Computed values

compound & symmetry & case & theory & remark & result & expt. \\
\hline
tetragonal RuCuAl₂ & P4/mmm & - & PBE & - & elastic constant C13 115.8 GPa; elastic constant C33 227.2 GPa; elastic constant C44 99.93 GPa; Poisson's ratio (Hill average) 0.275; longitudinal speed of sound in a polycrystal 6.304 km/s; transverse speed of sound in a polycrystal 3.511 km/s & - \\
rhombohedral Li₂TiWO₆ & R3 & - & PW91 & - & elastic constant C13 21.93 GPa; elastic constant C33 124.0 GPa; elastic constant C44 27.12 GPa; Poisson's ratio (Hill average) 0.277; longitudinal speed of sound in a polycrystal 5.331 km/s; transverse speed of sound in a polycrystal 2.962 km/s & - \\
tetragonal KNaSe & P4/nmm & keeping the NaAgSe lattice & PBEsol & - & elastic constant C13 62.40 GPa; elastic constant C33 79.05 GPa; elastic constant C44 1.93 GPa; Poisson's ratio (Hill average) 0.465; longitudinal speed of sound in a polycrystal 4.645 km/s; transverse speed of sound in a polycrystal 1.194 km/s & - \\
L10 PtHg & - & - & PBE & - & elastic constant C13 130.7 GPa; elastic constant C33 185.2 GPa; elastic constant C44 37.49 GPa; Poisson's ratio (Hill average) 0.395; longitudinal speed of sound in a polycrystal 3.261 km/s; transverse speed of sound in a polycrystal 1.361 km/s & - \\
trigonal MgCdZnS₃ & P3m1 & - & PBE & - & elastic constant C13 38.65 GPa; elastic constant C33 105.4 GPa; elastic constant C44 17.99 GPa; Poisson's ratio (Hill average) 0.338; longitudinal speed of sound in a polycrystal 4.921 km/s; transverse speed of sound in a polycrystal 2.437 km/s & - \\
rhombohedral GaAlSb₂ & R3m & - & r²SCAN & - & elastic constant C13 26.89 GPa; elastic constant C33 110.7 GPa; elastic constant C44 28.49 GPa; Poisson's ratio (Hill average) 0.251; Vickers hardness (empirical estimate) 4.926 GPa; longitudinal speed of sound in a polycrystal 4.506 km/s & Al0.5Ga0.5Sb (alloy, F-43m): Knoop hardness = 335 kgf/mm², or 3.29 GPa (polycrystal) \\
GaBAsSb & R3m & - & PBE+D3(BJ) & - & elastic constant C13 33.07 GPa; elastic constant C33 179.4 GPa; elastic constant C44 46.67 GPa; Poisson's ratio (Hill average) 0.213; Vickers hardness (empirical estimate) 8.458 GPa; longitudinal speed of sound in a polycrystal 5.247 km/s & - \\
trigonal PbSi₃C₄ & P3m1 & - & PBEsol & - & elastic constant C13 61.89 GPa; elastic constant C33 443.4 GPa; elastic constant C44 103.8 GPa & - \\
B2NP & R3m & - & PBE & - & elastic constant C13 71.25 GPa; elastic constant C33 599.7 GPa; elastic constant C44 179.7 GPa & - \\
rhombohedral Al₂AsSb & R3m & - & PBE & - & elastic constant C13 28.69 GPa; elastic constant C33 115.0 GPa; elastic constant C44 29.36 GPa & - \\
tetragonal Ga₄P₃As & I-42m & - & PBEsol & - & elastic constant C13 57.18 GPa; elastic constant C33 128.1 GPa; elastic constant C44 64.37 GPa; Poisson's ratio (Hill average) 0.241; Vickers hardness (empirical estimate) 7.650 GPa; longitudinal speed of sound in a polycrystal 5.753 km/s & - \\
trigonal TiSSe & P3m1 & - & optB88-vdW & - & elastic constant C13 12.75 GPa; elastic constant C33 45.33 GPa; elastic constant C44 13.48 GPa & - \\
ZrSi5N8 & R-3m & - & PBE & - & elastic constant C13 105.1 GPa; elastic constant C33 440.5 GPa; elastic constant C44 167.7 GPa & - \\
GaScNAs & P3m1 & - & PBE & - & elastic constant C13 40.79 GPa; elastic constant C33 140.9 GPa; elastic constant C44 25.24 GPa & - \\
tetragonal NiRu & P4/mmm & - & PBEsol & - & elastic constant C13 226.4 GPa; elastic constant C33 375.8 GPa; elastic constant C44 196.4 GPa; Poisson's ratio (Hill average) 0.298; longitudinal speed of sound in a polycrystal 6.479 km/s; transverse speed of sound in a polycrystal 3.477 km/s & - \\
tetragonal Li₂PdH₄ & I4/mmm & - & PBEsol & - & elastic constant C13 8.20 GPa; elastic constant C33 69.22 GPa; elastic constant C44 4.98 GPa; Poisson's ratio (Hill average) 0.317 & - \\
hexagonal Na₂ThF₆ & P-62m & - & PBEsol & - & elastic constant C13 32.14 GPa; elastic constant C33 150.3 GPa; elastic constant C44 23.23 GPa; Poisson's ratio (Hill average) 0.317; longitudinal speed of sound in a polycrystal 3.923 km/s; transverse speed of sound in a polycrystal 2.030 km/s & - \\
rhombohedral Li₂SbNbO₆ & R-3 & - & PBE & - & elastic constant C13 97.61 GPa; elastic constant C33 254.4 GPa; elastic constant C44 112.8 GPa; Poisson's ratio (Hill average) 0.220; longitudinal speed of sound in a polycrystal 7.379 km/s; transverse speed of sound in a polycrystal 4.419 km/s & - \\
trigonal Se & P3₁21 & - & r²SCAN+rVV10 & doubtful: it relaxed to a cell whose proportions differ from the given one's by over 8% & elastic constant C13 21.75 GPa; elastic constant C33 90.50 GPa; elastic constant C44 23.16 GPa; Poisson's ratio (Hill average) 0.269; longitudinal speed of sound in a polycrystal 2.731 km/s; transverse speed of sound in a polycrystal 1.536 km/s & C13 = 20.2 GPa (single crystal), C33 = 74.1 GPa, C44 = 18.3 GPa (at room temperature, on a single crystal), Poisson's ratio = 0.27 (from measured elastic constants, ultrasonic), longitudinal speed of sound = 3350 m/s (293 K); Se (amorphous): transverse speed of sound = 0.96 km/s (290 K) \\
tetragonal GaBP₂ & P-4m2 & - & PBE & - & elastic constant C13 64.87 GPa; elastic constant C33 217.5 GPa; elastic constant C44 96.76 GPa & - \\
trigonal Zn₂SeTe & P3m1 & - & LDA & - & elastic constant C13 35.57 GPa; elastic constant C33 123.4 GPa; elastic constant C44 22.79 GPa; Poisson's ratio (Hill average) 0.305; longitudinal speed of sound in a polycrystal 4.137 km/s; transverse speed of sound in a polycrystal 2.191 km/s & - \\
tetragonal W₂SiC & P4/mmm & keeping the Ta₂SiC lattice & r²SCAN & - & elastic constant C13 105.8 GPa; elastic constant C33 365.0 GPa; elastic constant C44 43.74 GPa; Poisson's ratio (Hill average) 0.336; longitudinal speed of sound in a polycrystal 4.821 km/s; transverse speed of sound in a polycrystal 2.398 km/s & - \\
cinnabar-type HgSe & - & - & PBEsol & - & elastic constant C13 26.08 GPa; elastic constant C33 59.67 GPa; elastic constant C44 19.21 GPa; Poisson's ratio (Hill average) 0.298; longitudinal speed of sound in a polycrystal 2.388 km/s; transverse speed of sound in a polycrystal 1.282 km/s & HgSe (F-43m): Poisson's ratio = 0.361 (isotropic average of measured elastic constants) \\
hexagonal InAlS₃ & P6₃/mmc & - & LDA & - & elastic constant C13 50.66 GPa; elastic constant C33 173.3 GPa; elastic constant C44 46.41 GPa; Poisson's ratio (Hill average) 0.328; longitudinal speed of sound in a polycrystal 5.850 km/s; transverse speed of sound in a polycrystal 2.957 km/s & - \\
trigonal SnSi₄C₅ & P3m1 & - & GFN1-xTB (tight binding) & - & elastic constant C13 82.60 GPa; elastic constant C33 419.6 GPa; elastic constant C44 93.28 GPa & - \\
tetragonal Au₃La & P4/mmm & - & PBE & - & elastic constant C13 69.45 GPa; elastic constant C33 94.35 GPa; elastic constant C44 11.73 GPa; Poisson's ratio (Hill average) 0.425; longitudinal speed of sound in a polycrystal 2.683 km/s; transverse speed of sound in a polycrystal 0.969 km/s & - \\
HfGeN2 & P4/mmm & - & PBE & - & elastic constant C13 108.3 GPa; elastic constant C33 360.8 GPa; elastic constant C44 55.57 GPa; Poisson's ratio (Hill average) 0.307; longitudinal speed of sound in a polycrystal 5.573 km/s; transverse speed of sound in a polycrystal 2.941 km/s & - \\
hcp Ir & - & - & PBE & - & elastic constant C13 234.1 GPa; elastic constant C33 595.0 GPa; elastic constant C44 96.80 GPa; Poisson's ratio (Hill average) 0.317; longitudinal speed of sound in a polycrystal 4.973 km/s; transverse speed of sound in a polycrystal 2.575 km/s & Ir (Fm-3m): Poisson's ratio = 0.26; Ir (fcc, Fm-3m): longitudinal speed of sound = 5380 m/s (293 K), transverse speed of sound = 3050 m/s \\
hcp Cu & P6₃/mmc & - & r²SCAN & - & elastic constant C13 99.72 GPa; elastic constant C33 286.5 GPa; elastic constant C44 46.79 GPa; Poisson's ratio (Hill average) 0.343; longitudinal speed of sound in a polycrystal 5.075 km/s; transverse speed of sound in a polycrystal 2.482 km/s & Cu (Fm-3m): longitudinal speed of sound = 4.8 km/s (ultrasound), transverse speed of sound = 2250 m/s, or 2.25 km/s (polycrystal, ultrasonic); Cu (fcc, Fm-3m): Poisson's ratio = 0.35 (293 K) \\
tetragonal Cd₂SSe & P-4m2 & - & PBEsol & - & elastic constant C13 50.74 GPa; elastic constant C33 69.18 GPa; elastic constant C44 23.63 GPa; Poisson's ratio (Hill average) 0.369; longitudinal speed of sound in a polycrystal 3.872 km/s; transverse speed of sound in a polycrystal 1.766 km/s & - \\
hexagonal SrFI & P6₃/mmc & - & revPBE & - & elastic constant C13 13.17 GPa; elastic constant C33 48.84 GPa; elastic constant C44 14.78 GPa; Poisson's ratio (Hill average) 0.267; longitudinal speed of sound in a polycrystal 3.526 km/s; transverse speed of sound in a polycrystal 1.987 km/s & - \\
trigonal Mg₃P₂ & P-3m1 & - & PBEsol & - & elastic constant C13 33.31 GPa; elastic constant C33 103.9 GPa; elastic constant C44 33.07 GPa; Poisson's ratio (Hill average) 0.297; longitudinal speed of sound in a polycrystal 6.697 km/s; transverse speed of sound in a polycrystal 3.596 km/s & - \\